When unstrained O2Sn (P42/mnm) is measured, the volume is 11.92 Å³/atom (diffraction). We ran PET-MAD-S 1.6+D3(BJ) (machine-learned potential) on rutile O₂Sn (-0.75% isotropic strain within the (110) plane) and found that its volume is 11.9 Å³/atom.

When Mo₂Te₈TiV in No. 6 (-2.4% isotropic strain within the (001) plane) is calculated with PBE+D3(BJ), the volume is 23.3 Å³/atom.